Computed values

When zinc-blende AlP [F-43m] is calculated with PBEsol, the bulk modulus is 87 GPa. As measured, it has a bulk modulus of 95 GPa.

When InSc$_{2}$ [P6$_{3}$/mmc] is calculated with PBEsol, the density is 5.087 g/cm³, the mean distance to the nearest neighbour is 2.954 Å, the lattice constant a is 4.990 Å, the lattice constant c is 6.198 Å and the mean distance from the In site to its 11 nearest neighbours is 3.133 Å. When it is measured, a = 5.05, c = 6.3 Å (powder).